Simulation summary

B20 ruthenium monosilicide, substitutional Mn impurity at the Si site (MnSi), 1 in 16 by HSE06 => theoretical maximum gap around the Fermi energy 0.208 eV, theoretical energy gap between occupied and unoccupied states 0.208 eV, total magnetic moment per cell 3 Bohr magnetons, maximum atom-resolved spin moment 3.929 Bohr magnetons [experiment: undoped RuSi (P213): band gap 0.31 eV (activated resistivity)]
alpha-Gd2NCl3, neutral Cl-site vacancy (VCl) (4-fold site), 24-atom cell, from the pure elements by PBEsol => ΔE_f 3.93 eV